Simulation summary

CeNi<sub>2</sub>Ge<sub>2</sub> [I4/mmm, No. 139], (100) facet, 4.1-Å-thick slab; GGA-PBEsol; density of states within about 0.2 eV of the Fermi level 2.160 states/eV per atom; spin polarisation near the Fermi level 51.97 %; largest spin moment on one atom 0.527 μB
Pd7Cu [Fm-3m], Zn substituting for Cu, 1 in 4; HSE06 hybrid DFT (remark: doubtful); density of states within about 0.4 eV of the Fermi level 0.951 states/eV per atom
W<sub>2</sub>Ru<sub>2</sub>Cu<sub>3</sub>Ni [Fmmm, No. 69]; GGA-PBEsol; elastic Debye temperature 322.5 K
YAu<sub>2</sub>Al<sub>2</sub> [I4/mmm, No. 139], (100) facet, 10.2-Å-thick slab; HSE06 hybrid DFT; theoretical band gap 0.00 eV
MgCu2SiS2Se2 [C2], N substituting for S, 1 in 8; GGA-PBEsol; substitution energy 1.33 eV
Ca<sub>2</sub>PbI<sub>6</sub> [P-31m, No. 162], freestanding sheet, number of layers: 3; HISS+SOC; electron affinity 3.59 eV
delafossite YbAgO<sub>2</sub>, neutral interstitial H (H<sub>i</sub>), calculated in a cell of 28 atoms; GGA-PBEsol; density of states within about 0.4 eV of the Fermi level 3.038 states/eV per atom
kotulskite (palladium monotelluride), substitutional Si on the Pd site (Si<sub>Pd</sub>), sublattice concentration 1/16; r2SCAN meta-GGA; substitution energy 1.68 eV
Cd8S5Te3 [Cm]; HSE06 hybrid DFT; theoretical widest gap near the Fermi level 0.803 eV; theoretical gap between filled and empty levels 0.803 eV
Ti<sub>2</sub>TaMo<sub>3</sub> [P3m1, No. 156], (11-20) facet, 4.5-Å-thick slab; GGA-PBEsol; work function 4.60 eV
Au8Sn [I4/mmm], (100) surface, 8.8 Å film; GGA-PBEsol; work function 5.06 eV
HfAgCuIn [F-43m, No. 216], (110) facet, 9.2-Å-thick slab; HSE06 hybrid DFT (remark: doubtful: it includes the strain energy of another functional's geometry); surface energy 1.35 J/m2
LaO2 [Immm], (100) surface, 11.1 Å film; BLYP (remark: doubtful: it includes the strain energy of another functional's geometry); surface energy 1.12 J/m2
Ta4Pt4Si3Ge [Cm]; MACE-MPA-0 (machine-learned potential); volume 16.0 Å³/atom
SrMgZn<sub>2</sub>F<sub>8</sub> [Cmmm, No. 65]; GGA-PBEsol; elastic Debye temperature 384.8 K
BaCaTa<sub>2</sub>O<sub>6</sub> [P4/mmm, No. 123], neutral O vacancy defect (v<sub>O</sub>) (2-fold site), 30-atom supercell, elemental reference states; r2SCAN meta-GGA (remark: doubtful: a label or description may not fit the structure that was computed); formation energy 5.36 eV
UCuSb<sub>2</sub> [P4/nmm, No. 129]; GGA-PBEsol; lattice constant a 4.295 Å; lattice constant c 9.293 Å; vs lab value: c = 9.64 Å
Mg<sub>6</sub>Bi<sub>2</sub>N [Fm-3m, No. 225]; DFT-LDA (remark: doubtful); density of states within about 0.4 eV of the Fermi level 0.339 states/eV per atom
TiMoC, (11-20) film, about 8 Å thick, with Hf for the outermost Ti; HSE06 hybrid DFT; work function 3.27 eV
K<sub>5</sub>RbBr<sub>6</sub> [Cm, No. 8]; PET-OMAD-S+D3(BJ) (machine-learned potential); formation energy -1.96 eV/atom
CaPdGe [P2<sub>1</sub>/c, No. 14]; GGA-PBEsol; formation energy -0.80 eV/atom
Ag2CdGeS4 [Pmn21]; HSE06 hybrid DFT; onset of strong absorption (10 per μm) 3.283 eV; reflectance at 589 nm 20.68 %; refractive index at 589 nm 2.666; extinction coefficient at 589 nm 0.076; refractive index at 193 nm 2.349; extinction coefficient at 193 nm 1.372
Cs<sub>2</sub>As<sub>3</sub> [Fmmm, No. 69]; GGA-PBEsol; theoretical widest gap near the Fermi level 0.384 eV; theoretical gap between filled and empty levels 0.384 eV
KBr<sub>2</sub> [C2/m, No. 12], (010) facet, 7.4-Å-thick slab; r2SCAN meta-GGA; ionization energy 6.12 eV